DFT results

monoclinic tellurium(IV) oxide [C2/c, no. 15]; PBEsol (remark: without LO-TO splitting); highest optical phonon frequency at Γ 657 cm^-1 [experimental value: TeO2 (P43212): highest zone-centre phonon = 786 cm⁻¹ (single crystal, 85 K, Raman scattering)]
monoclinic ScBiO4 [P2/c, no. 13]; r²SCAN; cell volume per atom 12.6 Å^3/atom
lithium tungsten oxide-IV [C2/c, no. 15], temperature: 300; Boltzmann equation in r²SCAN; average lattice thermal conductivity at room temperature (r2SCAN) 3.2 W/m·K; smallest principal value of the lattice thermal conductivity tensor at room temperature from the Boltzmann transport equation with r²SCAN 2.29 W/m·K; anisotropy factor κ_lat(max)/κ_lat(min) at room temperature from the BTE with the r2SCAN meta-GGA 1.74; r2SCAN Boltzmann-equation mean phonon linewidth relative to frequency at room temperature 4.3 %; coherence fraction κ_C/(κ_P + κ_C) at room temperature from r2SCAN BTE calculations 15 %
rocksalt yttrium monosulphide; r²SCAN; ρ_calc 4.76 g/cm3; energy relative to competing phases -45 meV per atom; total density of states (TDOS) at E_F 0.45 per eV per atom [experimental value: density = 4.95 g/cm³ (cubic, theoretical density)]
monoclinic NbKSiO5 [Cm, no. 8]; HSE06; calculated smallest direct gap 4.06 eV
TlCdF3 [Pm-3m]; r²SCAN; electronic dielectric constant 3.04; lowest Γ-point optical vibrational wavenumber -45 cm^-1; highest Γ-point phonon frequency including LO–TO splitting 464 cm^-1
cubic InAuZr [F-43m, no. 216]; r²SCAN; ρ_calc 9.89 g/cm3; energy relative to competing phases -76 meV per atom; cohesive energy 4.45 eV atom⁻¹
orthorhombic cobalt arsenic sulfide [Pca21, no. 29]; r²SCAN; electronic dielectric constant 18.55; lowest Γ-point optical vibrational wavenumber 161 cm^-1; highest Γ-point phonon frequency including LO–TO splitting 408 cm^-1; mean polar phonon frequency 271 cm^-1
orthorhombic Ta3Pb2TlO10 [Pmm2, no. 25]; r²SCAN; cell volume per atom 15.0 Å^3/atom
cubic Cs4N9Br [Im-3, no. 204]; PBEsol; calculated smallest direct gap 4.13 eV
cinnabar-type mercury oxide [P3121, no. 152]; r²SCAN; m_e* 1.21 m_0
tetragonal AuSrO2 [P4/mmm, no. 123]; r²SCAN+rVV10; plasma energy (minimum over polarisation directions) 0.67 eV; planar-surface α_s 46 %; −Re(ε)/Im(ε) at a wavelength of 633 nm 1.59; R at 633 nm 62 %